DFT results

Co2Rh (#164) by PET-OMat-S (machine-learned potential) => elastic stiffness c44 87.92 GPa
hP12-WB2, oxygen dopant on a boron site (site 3 of 3), doped with 12.5% oxygen by PBEsol => N(E) within ~0.4 eV of EF 0.336 states/eV per atom
GaAuTe2 (#156), neutral tellurium vacancy defect (next to 1 Au and 3 Ga), 36 atoms/cell by LDA => N(E) within ~0.4 eV of EF 0.304 states/eV per atom
Pb2SnGeSe4 (#123) by LDA => bulk elastic modulus 60 GPa
K2LiP (Cmcm) by PBE => E_form -0.40 eV atom⁻¹
(0 0 1) FeB-type TiSi surface (#62), film thickness 5.0 Å by PBEsol (remark: doubtful: it includes the strain energy of another functional's geometry) => surface energy per unit area 2.63 J m-2
Sn2GeSSe5 (#8), two-dimensional crystal, 1 monolayer by r2SCAN+D3(BJ) (remark: doubtful) => ionization potential (IP) 6.29 eV
AlScIn2O6 (#146) by PBEsol => static dielectric constant κ 14.9
(1 1 0) W6C5 surface (#12), film thickness 4.4 Å by r2SCAN => theoretical band gap Eg 0.00 eV
Al6MoTi (#12), neutral molybdenum antisite on the aluminum site (next to 8 Al, 2 Mo and 2 Ti), 24-atom simulation cell, with respect to the elemental phases by PET-MAD-S 1.6 (machine-learned potential) => formation enthalpy 1.40 eV
SnGeSe2 (Pmn21) by rev-vdW-DF2 => a-axis length 4.032 angstrom, lattice parameter b 11.30 angstrom, c-axis length 4.464 angstrom
Si4Ge3Sn (#6) by PBE => a-axis length 6.639 angstrom, lattice parameter b 4.027 angstrom, c-axis length 7.004 angstrom, lattice angle β of the conventional cell 90.03 degrees
WSe2, two-dimensional crystal by r2SCAN => ionization potential (IP) 5.29 eV
(1 0 0) SnNiCu2 surface (#59), film thickness 4.3 Å by PW91 => E_vac − EF 4.41 eV
(10-10) hexagonal CdTe surface (#186), film thickness 11.8 Å by PBE => ionization potential (IP) 5.17 eV; vs experimental value: CdTe (F-43m): ionisation energy 5.7 eV
VInSe4 (#31) by LDA (remark: doubtful: it includes the strain energy of another functional's geometry) => E_form -0.43 eV atom⁻¹
(1 1 1) vacancy-ordered double perovskite PdRb2Cl6 surface, film thickness 22.7 Å by HSE06 => theoretical band gap Eg 2.40 eV
D022 VAl3 (I4/mmm) by r2SCAN+SOC => N(E) within ~0.4 eV of EF 0.201 states/eV per atom
WMo2TiSe8 (P-6m2) by PBE => N(E) within ~0.4 eV of EF 0.178 states/eV per atom
LiC6 (P6/mmm), B substituting for C, 2.78% B by r2SCAN => a-axis length 4.325 angstrom, c-axis length 3.686 angstrom, mean dopant-site bond length (CN = 3) 1.486 angstrom, lattice volume change on a per-atom basis 1.543 %
Al5GaN6 (#156), selenium dopant on a nitrogen site (site 5 of 6), 1/24 substitution by r2SCAN (remark: doubtful: it includes the strain energy of another functional's geometry) => substitution energy E_sub 4.85 eV
alpha-HgI2, two-dimensional crystal, 1 monolayer by PBE+D3(BJ) (remark: doubtful) => reciprocal of the direction-averaged inverse hole effective mass 0.810 mₑ
NbMoTe4 (#187), tungsten dopant on a molybdenum site, 1/4 substitution by rVV10 => substitution energy E_sub 0.60 eV
Sn3GeO8 (#47), neutral fluorine interstitial, 24 atoms/cell by PW91 => total spin moment ms of the cell 1 Bohr magnetons, largest single-site spin moment (m_max) 0.422 Bohr magnetons
Ru4GeB (P4mm) by r2SCAN => theoretical band gap Eg 0.00 eV
NbTaP2 (#25) by PBEsol => softest optical mode frequency at q = 0 (negative if unstable) 82.53 cm-1
MgCaSi (#62) by HSE06 => theoretical band gap Eg 0.23 eV; vs experimental value: band gap 0.26 eV (photoemission)
LaGe2TaO8 (#119) by r2SCAN (remark: doubtful: it includes the strain energy of another functional's geometry) => E_form -2.52 eV atom⁻¹
WVSi4 (#12) by PBE => E_form -0.38 eV atom⁻¹
BiSbSe2I2 (#26), two-dimensional crystal, 2 layers thick by r2SCAN+rVV10 => ionization potential (IP) 6.27 eV
β-AuSe (C2/m), Hg substituting for Au (4-fold site), 1 in 16 by PBE+D3 => N(E) within ~0.4 eV of EF 0.235 states/eV per atom
Al4As3Bi (#156), neutral aluminum vacancy defect (site 3 of 4), 32 atoms/cell by PBE (remark: doubtful) => total spin moment ms of the cell 0.377 Bohr magnetons, largest single-site spin moment (m_max) 0.084 Bohr magnetons